Calculated properties

Within B3LYP+SOC, Ag₂CdSe₄Si (I-42m) (+0.5% uniaxial strain along [001]) (remark: without LO-TO splitting) is found to have a highest phonon wavenumber at q = 0 (without LO–TO splitting) of 392 1/cm. IrTe₂Tl (P-3m1) (on the lattice of KIrTe2) was studied in HSE06 hybrid DFT (remark: without LO-TO splitting), where its highest phonon wavenumber at q = 0 (without LO–TO splitting) equals 183 1/cm. Within r2SCAN meta-GGA, B₂BaRh₃ (P6/mmm) (-2% biaxial strain in the (0001) plane) (remark: without LO-TO splitting) is found to have a highest phonon wavenumber at q = 0 (without LO–TO splitting) of 539 1/cm. Al₃AsP₂ (P-4m2) was studied in GFN1-xTB (tight binding) (remark: without LO-TO splitting), where its highest phonon wavenumber at q = 0 (without LO–TO splitting) equals 425 1/cm. Within DFT (PBEsol), Ba₃MgO (Pm-3m) (-1% biaxial strain in the (001) plane) (remark: without LO-TO splitting) is found to have a highest phonon wavenumber at q = 0 (without LO–TO splitting) of 141 1/cm. MgSeTeZn (I2₁2₁2₁) (at 8 GPa) was studied in PET-OMAD-S (machine-learned potential) (remark: without LO-TO splitting), where its highest phonon wavenumber at q = 0 (without LO–TO splitting) equals 339 1/cm. Nb₂Ru₃Y (P4/mmm) was studied in DFT (PBEsol) (remark: without LO-TO splitting), where its highest phonon wavenumber at q = 0 (without LO–TO splitting) equals 228 1/cm. CoNi3In4 (Im-3m) was studied in DFT (PBEsol) (remark: without LO-TO splitting), where its highest phonon wavenumber at q = 0 (without LO–TO splitting) equals 213 1/cm. Within PBEsol+D3, CaF₆Ge (R-3m) (remark: without LO-TO splitting) is found to have a highest phonon wavenumber at q = 0 (without LO–TO splitting) of 627 1/cm. F₄MgRbTl (I4mm) was studied in r2SCAN+D4 (remark: without LO-TO splitting), where its highest phonon wavenumber at q = 0 (without LO–TO splitting) equals 444 1/cm. GeNi₂Y (R-3m) was studied in HSE06 hybrid DFT (remark: without LO-TO splitting), where its highest phonon wavenumber at q = 0 (without LO–TO splitting) equals 259 1/cm. Within DFT (PBEsol), In3Ga2AsSb4 (Imm2) (remark: without LO-TO splitting) is found to have a highest phonon wavenumber at q = 0 (without LO–TO splitting) of 213 1/cm. Within DFT (PBEsol), cadmium sulfide (P4₂/mnm) (-3.6% uniaxial strain along [110]) (remark: without LO-TO splitting) is found to have a highest phonon wavenumber at q = 0 (without LO–TO splitting) of 314 1/cm. In the lab, CdS (F-43m) shows a highest zone-centre phonon of 246 cm⁻¹ (film, 4.1 nm, 100 K, in situ resonant Raman). L12 Rh₃Ti (+3% uniaxial strain along [111], other dimensions held) was studied in HSE06 hybrid DFT (remark: without LO-TO splitting), where its highest phonon wavenumber at q = 0 (without LO–TO splitting) equals 237 1/cm. Within r2SCAN meta-GGA, In₅Sb₃SnTe (P1) (-3.6% uniaxial strain along [010]) (remark: without LO-TO splitting) is found to have a highest phonon wavenumber at q = 0 (without LO–TO splitting) of 193 1/cm. Within HSE12s, B₂PSb (C2/m) (remark: without LO-TO splitting) is found to have a highest phonon wavenumber at q = 0 (without LO–TO splitting) of 471 1/cm. Within r2SCAN+rVV10, HTeTl (P-1) (+1.6% biaxial strain in the (100) plane, other dimensions held) (remark: without LO-TO splitting) is found to have a highest phonon wavenumber at q = 0 (without LO–TO splitting) of 4344 1/cm. Within r2SCAN meta-GGA, VAu2 (Immm) (remark: not the ground state; doubtful: it relaxed to a cell whose proportions differ from the given one's by over 8%; without LO-TO splitting) is found to have a highest phonon wavenumber at q = 0 (without LO–TO splitting) of 206 1/cm. Within PET-OMat-S (machine-learned potential), Pd₂ReTi₃ (P4/mmm) (on the lattice of Ti3ReNi2) (remark: without LO-TO splitting) is found to have a highest phonon wavenumber at q = 0 (without LO–TO splitting) of 347 1/cm. Within DFT (PBEsol), AlAsInP (P3m1) (at 2 GPa) (remark: without LO-TO splitting) is found to have a highest phonon wavenumber at q = 0 (without LO–TO splitting) of 421 1/cm. Within DFT (PBEsol), Hg2PdCu3 (P-3m1) (remark: without LO-TO splitting) is found to have a highest phonon wavenumber at q = 0 (without LO–TO splitting) of 183 1/cm. B₂Nb₄SnTe (P-6m2) (+1.2% uniaxial strain along [11-20]) was studied in DFT (PBEsol) (remark: without LO-TO splitting), where its highest phonon wavenumber at q = 0 (without LO–TO splitting) equals 637 1/cm. Within DFT (PBEsol), AsBiLu₂O₈ (C2) (+2.4% biaxial strain in the (001) plane, other dimensions held) (remark: without LO-TO splitting) is found to have a highest phonon wavenumber at q = 0 (without LO–TO splitting) of 720 1/cm. BiCuGe (P3m1) was studied in HSE06 hybrid DFT (remark: without LO-TO splitting), where its highest phonon wavenumber at q = 0 (without LO–TO splitting) equals 208 1/cm.